DFT results

Cu$_4$Au$_5$Zn$_4$ (I4/m, No. 87) was studied in r2SCAN, where its volume per atom equals 15 Å3/atom. Within r2SCAN, Co$_5$NiPt$_6$ (Immm, No. 71) is found to have a volume per atom of 13 Å3/atom. V$_2$MoGe$_6$ (C222, No. 21) was studied in r2SCAN, where its volume per atom equals 15 Å3/atom. SrAuF$_4$ (I4/mcm, No. 140) was studied in r2SCAN, where its volume per atom equals 16 Å3/atom. Ca$_5$Cu$_2$Ag (I4/mcm, No. 140) was studied in r2SCAN, where its volume per atom equals 28 Å3/atom. Within r2SCAN, CsPuTaO6 (Imma, orthorhombic) is found to have a volume per atom of 17 Å3/atom. Ge2AsS2 (C2/m) was studied in r2SCAN+rVV10, where its volume per atom equals 24 Å3/atom. MgPtSn$_2$ (P2$_1$/m, No. 11) was studied in r2SCAN, where its volume per atom equals 21 Å3/atom. Within r2SCAN, Hf$_3$Cu$_2$Au (P4mm, No. 99) is found to have a volume per atom of 18 Å3/atom. Ni$_8$GaGe$_2$ (Immm, No. 71) was studied in r2SCAN, where its volume per atom equals 12 Å3/atom. Y$_3$PdO$_6$ (R-3, No. 148) was studied in r2SCAN, where its volume per atom equals 14 Å3/atom. Within r2SCAN+rVV10, Sn(BF4)I (C2/m) is found to have a volume per atom of 20 Å3/atom. Within r2SCAN+rVV10, RbTlBiBr$_6$ (P312, No. 149) is found to have a volume per atom of 39 Å3/atom. Measurements on YF3 (Pnma) find a volume of 11.96 Å³/atom (diffraction). YF$_3$ (P6$_3$cm, No. 185) was studied in r2SCAN, where its volume per atom equals 11 Å3/atom. Cs$_3$V$_5$O$_{14}$ (P31m, No. 157) was studied in r2SCAN, where its volume per atom equals 17 Å3/atom. Within r2SCAN+rVV10, PbIn2ThBr8 (P2/m) is found to have a volume per atom of 38 Å3/atom.